Computed values

compound; symmetry; case; theory; remark; result; experimental value
HfZr2TiO8; I-42m, tetragonal; uniaxial ε_[100] = +3%, ε_⊥ = 0; DFT (PBEsol); -; "reciprocal of the direction-averaged inverse hole effective mass 1.656 m₀; energy relative to the unstrained structure 11.42 meV atom⁻¹; σ (uniaxial, tension positive) 11.45 GPa"; -
Fe2STe; -; nanosheet, +1.2% in-plane uniaxial strain perpendicular to the shortest lattice vector; DFT (PBEsol); doubtful; "a-axis lattice constant 3.658 Å; b 7.226 Å; average nearest-neighbour interatomic distance 2.200 Å; vertical distance between the top and bottom atoms 3.245 Å; shortest S nearest-neighbour distance 2.113 Å; longest S–neighbour distance in the first coordination sphere 2.157 Å"; -
WMoTe4; Pmmn; -0.75% uniaxial strain along [001]; DFT (PBE); doubtful; reciprocal of the direction-averaged inverse hole effective mass 0.642 m₀; -
Be; P63/mmc; +1.6% biaxial strain in the (0001) plane; PET-MAD-S 1.6 (machine-learned potential); -; softest optical mode frequency at q = 0 (negative if unstable) 459.8 cm⁻¹; -
WMoS4; P-3m1, trigonal; under biaxial strain of -0.5% in the (0001) plane; HSE06@PBE; -; theoretical bandgap 1.29 eV; unstrained WMoS4 (alloy, P63/mmc): band gap 1.4 eV (photoluminescence at ambient conditions)
AgAl3; C2/m, monoclinic; under biaxial strain of +1.6% in the (001) plane; EAM (force field); -; "energy relative to the unstrained structure 3.206 meV atom⁻¹; average of the two in-plane principal stresses (tension taken as positive) 1.808 GPa"; -
Na2AgBi3S6; C2/m, monoclinic; under biaxial strain of -1% in the (001) plane; DFT (PBE); -; "reciprocal of the direction-averaged inverse hole effective mass 0.516 m₀; energy relative to the unstrained structure 1.358 meV atom⁻¹; average of the two in-plane principal stresses (tension taken as positive) -0.932 GPa"; -
Ti2CdN2; P4mm, tetragonal; -; DFT (PBE); without LO-TO splitting; maximum zone-center phonon frequency (no LO-TO splitting) 609 cm⁻¹; -
Mg3Zn2O5; R-3m, rhombohedral; under biaxial strain of -1.5% in the (0001) plane; DFT (PBE); -; "a-axis lattice constant 2.986 Å; c lattice constant 37.38 Å; calculated density 4.897 g/cm³; average nearest-neighbour interatomic distance 2.119 Å; shortest O nearest-neighbour distance 2.102 Å; longest O–neighbour distance in the first coordination sphere 2.153 Å"; -
ZnGe2O5; P-1, triclinic; -; LAK; -; reciprocal of the direction-averaged inverse hole effective mass 2.698 m₀; -
CdZn2SSe2; Cm, monoclinic; +0.5% [100] uniaxial strain; Stillinger-Weber (force field); -; "energy relative to the unstrained structure 0.174 meV atom⁻¹; σ (uniaxial, tension positive) 0.481 GPa"; -
NaLaSn2O6; Pmm2, orthorhombic; -; HSE06@PBE; -; theoretical bandgap 3.60 eV; -
dhcp Co; P63/mmc; -; DFT (PBEsol); -; magnetization M 1.58 μ_B/atom; Co (fcc, Fm-3m): saturation moment per atom 1.753 μB (0 K)
Al4PAs2Sb; Pm, monoclinic; uniaxial ε_[001] = +2.4%, ε_⊥ = 0; DFT-LDA; -; conduction-band effective mass 0.24 m₀; -
CaSc2Si2; P4mm; -; DFT (PBE); -; enthalpy of formation -0.27 eV/atom; -
WMo4; Fmmm; -; DFT-LDA; -; electronic DOS in a window of about ±0.2 eV centered on the Fermi energy 0.610 states/eV per atom; -